Calculated properties

| compound | space group | theory | E_form [eV/atom] | experiment |
|---|---|---|---|---|
| thorium protactinium nitride (ThPaN2) | R-3m | r2SCAN | -1.76 | - |
| K3LiCr2O8 | P-3m1 | r2SCAN | -2.14 | - |
| B2 LuIr | Pm-3m | PBE | -0.89 | formation enthalpy -171 kJ/mol (298 K, high temperature calorimetry) |
| ErPtSb | F-43m | PBE | -1.21 | - |
| LiTaF6 | Fm-3m | HSE06 | -3.39 | - |
| InGaS2 | I4/mcm | r²SCAN+rVV10 | -0.46 | - |
| silver nickel chromium fluoride (AgNiCrF6) | F-43m | r²SCAN+U | -2.36 | - |
| thorium rhenium osmium phosphide (ThReOsP2) | I-4m2 | r2SCAN | -0.78 | - |
| Ti-Ni compound TiNi3 | R-3m | r2SCAN | -0.46 | TiNi3 (D024, P63/mmc): formation enthalpy -140 kJ/mol, or -0.363 eV/atom |
| Pr2Si4N7 | F-43m | PBE | -0.94 | - |
| cobaltous oxide (CoO) | Cmc21 | r²SCAN+U | -1.23 | CoO (Fm-3m): formation enthalpy -237.9 kJ/mol |
| cesium cobalt fluoride (CsCo2F7) | Pmc21 | r²SCAN+U | -2.36 | - |
| tantalum(IV) telluride (TaTe2) | C2/m | r²SCAN+rVV10 | -0.41 | - |
| Fe3Pb2O6Cl | P-1 | r²SCAN+U | -1.49 | - |
| K3Si5B11 | Cm | r²SCAN+rVV10 | -0.02 | - |
| calcium bismuth oxide (CaBiO3) | P3 | r2SCAN | -1.95 | - |
| thallium vanadium iodide (Tl6VI8) | Fm-3m | r²SCAN+U+rVV10 | -0.68 | - |
| lanthanum iridium boride (LaIr4B4) | P42/nmc | PBE | -0.46 | - |
| rubidium zinc gallium arsenide (Rb2Zn3Ga3As6) | R32 | r²SCAN+rVV10 | -0.44 | - |
| lithium chromium oxide (Li3Cr2O5) | P1 | r²SCAN+U | -2.29 | - |
| K3Be2P2F | I4/mmm | r²SCAN+rVV10 | -1.11 | - |
| inverse Heusler AlNiCo2 | - | r2SCAN | -0.23 | - |
| Li4Co3O8 | P4132 | r²SCAN+U | -1.52 | - |
| CsRb2TlSe2 | P21/m | r²SCAN+rVV10 | -1.09 | - |